{"formula": "WMo intermetallic", "sg": "C2/m, monoclinic", "case": "(100) face, d_slab = 4.4 Å", "xc": "r2SCAN", "mean distance to the nearest neighbour [Å]": 2.577, "distance between the film's outermost nuclei [Å]": 2.099, "shortest distance between two atoms [Å]": 2.534}
{"formula": "Al2O3", "sg": "R-3", "case": "(11-20) surface, 9.6 Å film", "xc": "PBEsol", "electron affinity [eV]": 3.63, "measured": "Al2O3 (phase not stated): electron affinity = 1.92 eV"}
{"formula": "magnesium zinc chloride MgZnCl4", "sg": "P2/m, monoclinic", "case": "2D sheet, 1L nanosheet", "xc": "PBEsol+D3(BJ)", "electron affinity [eV]": 3.35}
{"formula": "lutetium tantalum niobium oxide Lu2TaNbO8", "sg": "P2, monoclinic", "case": "Br substitutional on O (site 1 of 4), substitution level 1/16", "xc": "PBE", "net spin moment of the cell [μB]": 1, "largest spin moment on one atom [μB]": 0.368}
{"formula": "yttrium niobium oxide YNbO4", "sg": "P2/c, monoclinic", "xc": "PBEsol", "volume [Å³ per atom]": 12.0, "measured": "YNbO4 (C2/c): volume = 12.22 Å³/atom (diffraction)"}
{"formula": "GaInSbAs", "sg": "R3m, rhombohedral", "case": "(11-20) face, d_slab = 6.5 Å", "xc": "vdW-DF2", "ionization potential [eV]": 4.81}
{"formula": "LiCsTeO4", "sg": "I-4, tetragonal", "case": "(100) face, d_slab = 15.1 Å", "xc": "HSE06@PBE", "ionization potential [eV]": 8.12}
{"formula": "TiTaAl4 intermetallic", "sg": "P2/m, monoclinic", "case": "(100) face, d_slab = 18.1 Å", "xc": "PBE", "remark": "doubtful: it includes the strain energy of another functional's geometry", "surface energy [J/m²]": 1.69}
{"formula": "NbTaAgLiO6", "sg": "C2, monoclinic", "case": "neutral Nb interstitial, periodic cell with 30 atoms", "xc": "LDA", "net spin moment of the cell [μB]": 0.974, "largest spin moment on one atom [μB]": 0.359}
{"formula": "indium gallium phosphide InGa2P3", "sg": "Cmc21, orthorhombic", "case": "(110) face, d_slab = 11.6 Å", "xc": "PBEsol", "electron affinity [eV]": 3.89}
{"formula": "fluorite-type Sn2Pt", "sg": "Fm-3m, cubic", "case": "(111) face, d_slab = 3.8 Å", "xc": "PBE", "surface energy [J/m²]": 0.58}
{"formula": "GaAlPAs", "sg": "Pmm2", "case": "neutral As interstitial, 32-atom cell", "xc": "LDA", "net spin moment of the cell [μB]": 0.926, "largest spin moment on one atom [μB]": 0.301}
{"formula": "BiSbSeTe2", "sg": "R3m, rhombohedral", "case": "neutral Bi antisite on the Sb site, 35-atom supercell, referenced to the pure elements", "xc": "PET-MAD-S 1.6+D3(BJ) (machine-learned potential)", "defect formation energy [eV]": -0.40}
{"formula": "ThCr2Si2-type Co2ScSi2", "case": "(100) face, d_slab = 7.5 Å", "xc": "PBEsol", "mean distance to the nearest neighbour [Å]": 2.335, "distance between the film's outermost nuclei [Å]": 5.882, "shortest distance between two atoms [Å]": 2.201}
{"formula": "PdTeSe", "sg": "P3m1, trigonal", "case": "(11-20) face, d_slab = 9.8 Å", "xc": "PBEsol", "surface energy [J/m²]": 0.76}
{"formula": "Ru2CoPtAl4 intermetallic", "sg": "P4/mmm, tetragonal", "xc": "PET-OMat-S (machine-learned potential)", "energy of formation [eV per atom]": -0.75}